DFT results

| Crystal | Symmetry | Theory | Cell volume per atom [A^3/atom] | measured |
|---|---|---|---|---|
| hexagonal OsHfAs | P-62m | PBEsol | 16.0 | - |
| ScSeI | Pmmn | r²SCAN+D4 | 31.4 | - |
| orthorhombic antimony chloride oxide | Pnma | r²SCAN+rVV10 | 22.9 | SbOCl (P21/c): volume = 22.66 Å³/atom (diffraction) |
| monoclinic TlC2O2 | C2/m | r2SCAN | 19.8 | - |
| rhombohedral Nb2BS2 | R-3m | r²SCAN+D3 | 15.9 | - |
| orthorhombic SbAsO4 | Pnma | HSE06 | 18.3 | SbAsO4 (P21/m): volume = 14.65 Å³/atom (diffraction) |
| L12 hafnium trialuminide | - | r2SCAN | 16.8 | - |
| hexagonal Pd6NbLi | P63/mmc | r2SCAN | 14.9 | - |